According to DFT-r2SCAN, CuMgO2 (P21/m) has a volume of 9.8 Å³ per atom. According to DFT-PBE, willemite-II silicon nitride has a density of 3.408 g/cm³, a mean distance to the nearest neighbour of 1.756 Å, a lattice constant a of 6.490 Å and a shortest distance from Si to another atom of 1.756 Å. Experiment gives Si3N4 (amorphous) a density of 3.1 g/cm³. According to PBE+U, ordered Rb0.5K0.5NiF3 (P4/mmm) has a volume of 13.7 Å³ per atom. According to DFT-PBEsol, HfMnCu2S4 (I-42m) (remark: not the ground state) has a mean electron effective mass of 1.60 electron masses. At the DFT-PBEsol level, YGaIn2N4 (Pm) shows a mean electron effective mass of 0.12 electron masses. According to vdW-DF2, AuLa (Cmcm) ((001) in-plane biaxial strain of +1%) (remark: doubtful: the pseudopotential, basis or grid may have caused an error) has a lowest optical phonon at the zone centre (negative if imaginary) of 55.99 cm⁻¹. At the rigid-ion Morse (force field) level, GeSi2O6 (C222) (under 3 GPa) shows a volume of 14.6 Å³ per atom. At the PET-OMAD-S (machine-learned potential) level, WAsSe4 (I41/a) shows a volume of 21.3 Å³ per atom. According to DFT-r2SCAN, Ta2W2Mo3 (C2/m) (-0.8% biaxial strain in the (001) plane) has a longest distance from Ta to its first shell of neighbours of 2.806 Å and a strain normal to the (001) plane of 0.928 %. At the DFT-r2SCAN level, AuTe2I (Pmma) ((001) in-plane biaxial strain of +2.4%) shows an energy relative to the unstrained cell of 7.149 meV/atom and a mean in-plane stress, positive in tension of 1.453 GPa. According to DFT-r2SCAN, ordered Zr0.2Ti0.8N (I4/m) ((001) in-plane biaxial strain of -1%) has a lattice constant a of 6.758 Å, a lattice constant c of 4.355 Å, a density of 5.890 g/cm³, a mean distance to the nearest neighbour of 2.083 Å, a shortest distance from Ti to its first shell of neighbours of 2.063 Å and a longest distance from Ti to its first shell of neighbours of 2.178 Å. According to DFT-PBE, Cd6PAs3 (R-3m) has a volume of 26.3 Å³ per atom. According to PBE+D3(BJ), WReMoNbS8 (Pmm2) ((010) in-plane biaxial strain of +1%) has a density of states within about 0.4 eV of the Fermi level of 0.352 states/eV per atom, an energy relative to the unstrained cell of 2.188 meV/atom and a mean in-plane stress, positive in tension of 2.267 GPa. According to DFT-HSE06, ordered Ba0.5Sr0.5RuO3 (Imm2) (under biaxial strain of +2% in the (001) plane, other dimensions fixed) has a calculated band gap of 0.00 eV. According to PET-OMat-S (machine-learned potential), Ga3Au (Pm-3n) has a volume of 18.8 Å³ per atom. At the DFT-PBE level, ordered Mg0.375Cd0.625 (P3m1) (-1.5% strain applied along the [1-100] axis) shows a density of states within about 0.2 eV of the Fermi level of 0.341 states/eV per atom. According to PET-OMat-S+D3(BJ) (machine-learned potential), Zr3Ge3N8 (R3) has a volume of 12.7 Å³ per atom. According to DFT-PBEsol, Al8Cu3Ni2Co3 (Pmm2) (under 10 GPa) has a density of states within about 0.4 eV of the Fermi level of 0.372 states/eV per atom, a spin polarisation near the Fermi level of 4.32 % and a largest spin moment on one atom of 0.346 μB. At the DFT-PBE level, ordered Mg0.75Zn0.25S0.5Se0.5 (I4/mmm) shows a lattice constant a of 5.327 Å, a lattice constant c of 10.73 Å, a density of 3.929 g/cm³, a mean distance to the nearest neighbour of 2.660 Å, a shortest distance from Se to its first shell of neighbours of 2.664 Å and a longest distance from Se to its first shell of neighbours of 2.683 Å. At the DFT-r2SCAN level, Ti5CN4 (I4/m) shows a volume of 9.6 Å³ per atom. According to DFT-r2SCAN, MgCrNiO4 (Pmmn) has a net magnetic moment of 0.57 μB per atom. At the Stillinger-Weber (force field) level, hexagonal zinc(II) selenide ((10-10) in-plane biaxial strain of -2.4%) (remark: without LO-TO splitting) shows a highest zone-center phonon frequency of 346 cm⁻¹. When unstrained ZnSe (zincblende, F-43m) is measured, the highest zone-centre phonon is 207 cm⁻¹ (Raman scattering). At the rev-vdW-DF2 level, Tl2ClI (Amm2) shows a calculated band gap of 1.52 eV. At the DFT-PBE level, AlGa2As3 (I-4m2) ((001) in-plane biaxial strain of +1%) shows an energy relative to the unstrained cell of 1.440 meV/atom and a mean in-plane stress, positive in tension of 1.029 GPa.